Ga3Al4P6As (space group Cm), Pb substituting for Ga (site 1 of 3), 1 in 9 by LDA (remark: doubtful: it includes the strain energy of another functional's geometry) -> substitution energy 2.24 eV
triclinic MgPb3S2SeTe (space group P1, No. 1) by r2SCAN -> CBM effective mass 0.26 m0
Ba2Au5Ga (space group I4mm) by r2SCAN -> average volume per atom 27.1 Å^3/atom
MgCuO2 (space group Cmme), neutral O vacancy (6-fold site), 32-atom cell by r2SCAN -> average displacement of first-nearest-neighbor atoms away from the defect site 0.026 Å, displacement d_max of the most displaced host atom 0.125 Å
hexagonal Al2Cu4HfSr (space group P-6m2, No. 187), neutral antisite hafnium on the copper sublattice (11-fold site), simulation box of 32 atoms by HISS -> electronic DOS in a window of about ±0.4 eV centered on the Fermi energy 0.405 states/eV per atom
(110) cubic AgCuInSc surface (space group F-43m, No. 216), film 11.5 angstroms in thickness by HSE06 (remark: doubtful: it includes the strain energy of another functional's geometry) -> surface energy γ 1.25 J/m^2
rhombohedral ordered CdAl1.5In0.5O4 (space group R-3m, No. 166) by PBEsol -> average volume per atom 11.2 Å^3/atom
(100) tetragonal BaPt4Si4 surface (space group I4/m, No. 87), film 4.2 angstroms in thickness by r2SCAN+SOC (remark: doubtful) -> electronic DOS in a window of about ±0.2 eV centered on the Fermi energy 0.358 states/eV per atom
La4GePTe2 (space group P2/m) by LDA -> electronic DOS in a window of about ±0.4 eV centered on the Fermi energy 0.321 states/eV per atom
(101) tetragonal Ca3La4 surface (space group I4/mmm, No. 139), film 7.4 angstroms in thickness by SOGGA (remark: doubtful) -> electronic DOS in a window of about ±0.2 eV centered on the Fermi energy 1.706 states/eV per atom
Ba2Ca2As2O (space group I4/mmm), Ge substituting for As, 1 in 10 by PBEsol+SOC (remark: doubtful: the moment doesn't fit the electron count, so bands are partly filled on this k-mesh) -> total magnetic moment per cell 0.772 Bohr magnetons, maximum atom-resolved spin moment 0.164 Bohr magnetons, magnitude of the largest atomic orbital magnetic moment 0.003 Bohr magnetons
chalcopyrite AlCuSe2 by SCAN -> average volume per atom 21.5 Å^3/atom; vs measured: volume 21.54 Å³/atom (diffraction)
triclinic BBe2H3O5 (space group P1, No. 1), neutral missing oxygen atom (site 2 of 5), 33 atoms per supercell, pure elements as reference by HSE06+D3(BJ) (remark: doubtful: it includes the strain energy of another functional's geometry) -> E_form 7.33 eV
W2Mo3S2Se8, sheet by HSE06 -> computed width of the largest electronic gap close to EF 2.081 eV, computed energy gap between occupied and unoccupied states 2.081 eV
orthorhombic In2MnO8Te (space group Cmmm, No. 65) by PBEsol -> average volume per atom 11.7 Å^3/atom
orthorhombic GaHNaP (space group Cmc21, No. 36) by PBEsol -> average volume per atom 16.9 Å^3/atom
monoclinic O4Sn3 (space group P21/c, No. 14) by rev-vdW-DF2 -> direction-averaged hole mass mh (harmonic mean) 2.755 m0
tetragonal AlNbPd14 (space group P4/mmm, No. 123), neutral antisite niobium on the palladium sublattice (site 1 of 5), simulation box of 32 atoms by r2SCAN -> average displacement of first-nearest-neighbor atoms away from the defect site -0.036 Å, displacement d_max of the most displaced host atom 0.047 Å
powellite (CaMoO4), erbium substitutional on molybdenum, 1 in every 8 substituted by r2SCAN -> total magnetic moment per cell 6 Bohr magnetons, maximum atom-resolved spin moment 3.075 Bohr magnetons
rhombohedral O3SbTl (space group R-3, No. 148), neutral native antimony interstitial, 30 atoms per supercell, pure elements as reference by r2SCAN -> E_form 2.75 eV
In3GaTe2Se2, sheet by r2SCAN -> E_form -0.53 eV/atom
monoclinic HfPtSe2Te2 (space group Cm, No. 8), nanosheet, 1L by LDA (remark: doubtful) -> EA 4.90 eV
V3Mo8 (space group C2/m), (100) surface, 4.7 Å film by HSE06 -> computed band-gap energy 0.00 eV
V2MoSi2 (space group P4/mbm) by HSE06 -> computed band-gap energy 0.00 eV